Simulation summary

optB88-vdW+U+SOC predicts that AlGd$_3$C [Pm$\bar{3}$m] has a calculated electronic band gap of 0.00 eV.

HSE06+D3 predicts that Bi$_4$Sb$_2$S$_3$ [P$\bar{3}$m1] (biaxially strained by +2.25% in the (0001) plane) has a calculated electronic band gap of 0.72 eV.

DD-r2SCANH gives CsN$_3$ [P4/mmm] a calculated electronic band gap of 6.78 eV.

HSEsol gives Cd$_2$KNaAs$_2$ [P4mm] a calculated electronic band gap of 0.51 eV.

DFT (PBEsol) predicts that Zn$_2$Cd$_3$SSe$_4$ [R3m] has a calculated electronic band gap of 0.60 eV.

HSE06 hybrid DFT gives Rh$_{10}$ScZr [C2/m] (-1.5% axial strain in the [100] direction) a calculated electronic band gap of 0.00 eV.

r2SCAN meta-GGA predicts that In2Ga2As3Sb [Cmm2] has a calculated electronic band gap of 0.00 eV.

SCAN+rVV10 predicts that LuSi$_2$NbO$_8$ [I$\bar{4}$] (fixed ScSi$_2$NbO$_8$ cell) has a calculated electronic band gap of 3.19 eV.

SCAN+rVV10 predicts that SnCdAuCuTe$_4$ [I$\bar{4}$] has a calculated electronic band gap of 0.00 eV.

HISS gives VTiGe [Pmm2] a calculated electronic band gap of 0.00 eV.

GFN1-xTB (tight binding) gives SiC [Imm2] (under 10 GPa) a calculated electronic band gap of 1.24 eV. In experiments on SiC (4H, P63mc) at ambient pressure, the band gap is 3.3 eV (indirect).

HISS predicts that Ta$_2$Se [P4/nmm] has a calculated electronic band gap of 0.00 eV. Experiment gives it a band gap of 0 eV (a metal, no gap).

DFT-LDA predicts that CuCr$_2$MnN [P4/mmm] (remark: doubtful) has a calculated electronic band gap of 0.00 eV.

HSE06 hybrid DFT predicts that ZrSb2 [P4/nmm] has a calculated electronic band gap of 0.00 eV.

DFT-LDA predicts that PtZrSe$_2$Te$_2$ [Pm] has a calculated electronic band gap of 0.00 eV.

r2SCAN meta-GGA predicts that InAlBP3 [Cm] (+2.4% uniaxial strain along [010], other dimensions held) has a calculated electronic band gap of 0.88 eV.

WC gives HfPtNiZn [F-43m] (+2% biaxial strain in the (111) plane) a calculated electronic band gap of 0.00 eV.

DFT (PBEsol) gives NiNb$_4$ [Fmmm] a calculated electronic band gap of 0.00 eV.

optB88-vdW gives romarchite (SnO) a calculated electronic band gap of 0.52 eV. Measurements on it find a band gap of 0.7 eV.

HSE06 hybrid DFT predicts that HfCuP$_2$ [P4/nmm] has a calculated electronic band gap of 0.00 eV.

BLYP predicts that CdK$_2$RbCsAs$_2$ [R3m] has a calculated electronic band gap of 0.59 eV.

DD-r2SCANH gives Al$_2$Mg$_2$CaSe$_6$ [P1] a calculated electronic band gap of 3.71 eV.

HSE06 hybrid DFT gives Fe$_3$MnCo$_4$ [Im$\bar{3}$m] a calculated electronic band gap of 0.00 eV.

DFT (PBEsol) gives NbMoAg2Al4 [P-4m2] (on the lattice of NbMoCu2Al4) a calculated electronic band gap of 0.00 eV.

GLLB-SC gives In2Al2PAs3 [Fmm2] a calculated electronic band gap of 1.78 eV.

OFR2 gives Hf$_3$Ge$_3$N$_8$ [R$\bar{3}$m] a calculated electronic band gap of 1.46 eV.

HSE06 hybrid DFT predicts that InBN$_2$ [I$\bar{4}$2d] has a calculated electronic band gap of 3.05 eV.

EV93 predicts that ceria (CeO2) [Fm-3m] has a calculated electronic band gap of 1.95 eV. In experiments on CeO2 (Fm-3m), the band gap is 3.2 eV (fluorite, single crystal, UV-visible absorption).

revTPSS predicts that ZnCdMg$_2$O$_4$ [R$\bar{3}$m] (under 5 GPa) has a calculated electronic band gap of 1.95 eV.

B3PW91 gives half-Heusler CoVGe a calculated electronic band gap of 2.04 eV.

DFT-LDA gives AlInNi$_2$Pt$_2$Ti$_2$ [P$\bar{4}$m2] a calculated electronic band gap of 0.00 eV.

r2SCAN meta-GGA gives Sn$_2$PbS$_2$Se [Cmc2$_1$] a calculated electronic band gap of 0.97 eV.